Simulation summary

When elemental selenium in P3121, No. 152 (+2% axial strain along [0001] at fixed cross-section) is calculated with optB88-vdW (remark: without LO-TO splitting), the maximum zone-center phonon frequency (no LO-TO splitting) is 191 1/cm. Experimentally, unstrained Se (P3221) has a highest zone-centre phonon of 237 cm⁻¹ (Raman-active A1 mode).
When indium(II) sulfide in P-6m2, No. 187 (at the lattice parameters of InSe) is calculated with PET-MAD-S 1.6+D3(BJ) (machine-learned potential) (remark: without LO-TO splitting), the maximum zone-center phonon frequency (no LO-TO splitting) is 270 1/cm. As measured, unstrained InS (Pnnm) has a highest zone-centre phonon of 317.6 cm⁻¹ (single crystal, 300 K, Raman scattering).
We ran DFT-r2SCAN on ordered AlP0.25As0.75 in Cm, No. 8 (remark: without LO-TO splitting) and found that its maximum zone-center phonon frequency (no LO-TO splitting) is 412 1/cm.
We ran PET-MAD-S 1.6 (machine-learned potential) on TlCsHBr in P4mm, No. 99 (remark: without LO-TO splitting) and found that its maximum zone-center phonon frequency (no LO-TO splitting) is 822 1/cm.
We ran MACE-MPA-0 (machine-learned potential) on NiCoRu in P3m1, No. 156 (remark: without LO-TO splitting) and found that its maximum zone-center phonon frequency (no LO-TO splitting) is 240 1/cm.
When ordered W0.5Mo0.5Ru3 in P-6m2, No. 187 is calculated with PET-OMAD-S (machine-learned potential) (remark: without LO-TO splitting), the maximum zone-center phonon frequency (no LO-TO splitting) is 255 1/cm.
When LuBaO2I in Cmcm, No. 63 (at the lattice parameters of BaBiO2I) is calculated with SevenNet-0 (machine-learned potential) (remark: without LO-TO splitting), the maximum zone-center phonon frequency (no LO-TO splitting) is 573 1/cm.
We ran DFT-PBEsol on ZrTi3O8 in C222 (remark: without LO-TO splitting) and found that its maximum zone-center phonon frequency (no LO-TO splitting) is 821 1/cm.